{"formula": "LaFCl2", "sg": "R3m, #160", "case": "uniaxially strained by +1% along [1-100]", "xc": "rev-vdW-DF2", "remark": "doubtful: the pseudopotential, basis or grid may have caused an error", "mean electron mass [electron masses]": 2.24}
{"formula": "La2Au2AlInGa4", "sg": "Pmm2", "xc": "HSE06", "density of states within about 0.2 eV of the Fermi level [states/eV per atom]": 0.209}
{"formula": "BeAs2", "sg": "P21/c, #14", "case": "at 5 GPa", "xc": "PBEsol", "hole mass (harmonic mean over directions) [m_e]": 0.299}
{"formula": "NiV3N", "sg": "Pm-3m, #221", "xc": "LDA", "density of states within about 0.2 eV of the Fermi level [states/eV per atom]": 0.944}
{"formula": "GaSc2Y3N6", "sg": "Pmm2, #25", "case": "at the lattice parameters of Y3Sc2InN6", "xc": "PBEsol", "calculated band gap [eV]": 0.33}
{"formula": "WSnSSe3", "sg": "Pm, #6", "xc": "HSE06", "density of states within about 0.2 eV of the Fermi level [states/eV per atom]": 0.196}
{"formula": "NiIrSi4", "sg": "R-3m, #166", "case": "uniaxially strained by +1.6% along [0001]", "xc": "WC", "density of states within about 0.2 eV of the Fermi level [states/eV per atom]": 0.217}
{"formula": "SnNiPt3Cu3", "sg": "Amm2, #38", "xc": "SevenNet-l3i5 (machine-learned potential)", "shear modulus (Hill average) [GPa]": 44.62, "Young's modulus (Hill average) [GPa]": 123.1, "Poisson's ratio (Hill average)": 0.379, "longitudinal speed of sound in a polycrystal [km/s]": 4.092, "transverse speed of sound in a polycrystal [km/s]": 1.806, "elastic Debye temperature [K]": 249.1}
{"formula": "Al2MoTi3", "sg": "P4/mmm, #123", "case": "at 8 GPa", "xc": "r2SCAN", "calculated band gap [eV]": 0.00}
{"formula": "MnWCaP2", "sg": "I-4m2, #119", "xc": "PET-OMat-S (machine-learned potential)", "remark": "doubtful: it relaxed to a cell whose proportions differ from the given one's by over 8%; without LO-TO splitting", "top optical phonon [cm⁻¹]": 357}
{"formula": "GeTe2", "sg": "I4/mcm", "xc": "WC", "density of states within about 0.2 eV of the Fermi level [states/eV per atom]": 0.304}
{"formula": "Lu2OS2", "sg": "P21/c, #14", "case": "at 5 GPa", "xc": "r2SCAN", "calculated band gap [eV]": 3.04}
{"formula": "HfGa2-type Al2Ti", "case": "under biaxial strain of -0.8% in the (100) plane", "xc": "r2SCAN", "volume [Å³ per atom]": 15.5, "experiment": "unstrained Al2Ti (Cmmm): volume = 16.09 Å³/atom (diffraction)"}
{"formula": "PtFe3Hf4", "sg": "Pmmm, #47", "case": "ISPIN = 1", "xc": "rMS-RPBEl", "remark": "doubtful: it includes the strain energy of another functional's geometry", "energy relative to the ferromagnetic start [meV per Fe atom]": 126.3}
{"formula": "PtRh2In6", "sg": "P-3m1, #164", "xc": "LDA", "remark": "doubtful: it includes the strain energy of another functional's geometry", "energy of formation [eV per atom]": -0.23}
{"formula": "Ni7Cr", "sg": "Fm-3m, #225", "xc": "OFR2", "density of states within about 0.2 eV of the Fermi level [states/eV per atom]": 1.483, "spin polarisation near the Fermi level [%]": -27.14, "largest spin moment on one atom [μB]": 2.392}